First-principles data

FeSi-type ruthenium monosilicide in P2_13, under uniaxial strain of +2.4% in the [110] direction by hybrid DFT (HSE06) => volume 13.0 Å^3/atom
B3Al4As6Bi in Imm2 by DFT (PBEsol) => volume 19.6 Å^3/atom
Cu3AsS2Se2 in Fmm2, +0.8% (100) biaxial strain by DFT (r2SCAN) => volume 19.9 Å^3/atom
Al5CoMn4 in P4/mmm by DFT (PBEsol) => volume 12.4 Å^3/atom
WLiNaO4 in I-4 by DFT (r2SCAN) => volume 16.0 Å^3/atom
Sn2AuSr in Cmcm, under uniaxial strain of +1% in the [100] direction by SevenNet-0 (machine-learned potential) => volume 28.7 Å^3/atom
C4H6O4 in P2_1/c by vdW-DF2 => volume 9.5 Å^3/atom; vs experimental value: volume = 8.58 Å³/atom (120 K, diffraction)
Ca3GeO in Imma, under uniaxial strain of +2.25% in the [010] direction by MACE-MPA-0 (machine-learned potential) => volume 22.0 Å^3/atom; vs experimental value: unstrained Ca3GeO (Pm-3m): volume = 21.14 Å³/atom (diffraction)
Zn4Hg3Te7 in R3m, -3% (0001) biaxial strain by DFT (r2SCAN) => volume 30.2 Å^3/atom
Ru5AgCo4 in P4/mmm, under uniaxial strain of +2% in the [100] direction by DFT (r2SCAN) (remark: doubtful) => volume 12.9 Å^3/atom
InCu2BSe4 in Ama2 by DFT (PBEsol) => volume 20.2 Å^3/atom
Pt2Au7 in P-31m by DFT (r2SCAN) => volume 17.0 Å^3/atom
carbon oxysulfide (COS) in R3m by HSE06+D3 => volume 22.9 Å^3/atom
oxygen (O) in P4_2/mnm by vdW-DF-cx => volume 17.0 Å^3/atom
Al4Mn2Sc in I4/mmm by DFT (PBEsol) => volume 14.7 Å^3/atom
C16H8N2 in P-1, at 2 GPa by rVV10 => volume 9.1 Å^3/atom; vs experimental value: C16H8N2 (P-1) at ambient pressure: volume = 10.40 Å³/atom (293 K, diffraction)
KRbSe2O8F2 in P1, -3% biaxial strain in the (010) plane by DFT (PBEsol) => volume 16.4 Å^3/atom
Cu4AuHf in F-43m by DFT (PBEsol) => volume 13.4 Å^3/atom
Al2Sc2YN5 in R3m, -2% (0001) biaxial strain by DFT (r2SCAN) => volume 10.4 Å^3/atom
Ni2Pt2Co3Mn in P-4m2, pressure: 4 GPa by DFT (r2SCAN) => volume 12.1 Å^3/atom
HfNa2Cs2Te4 in C222 by DFT (r2SCAN) => volume 44.4 Å^3/atom
PtZr3Hf3Sb2 in P-62m by PET-OMat-S (machine-learned potential) => volume 21.8 Å^3/atom
SrKSb in P4/nmm by LAK => volume 44.7 Å^3/atom
zinc-blende magnesium selenide by DFT (r2SCAN) => volume 26.2 Å^3/atom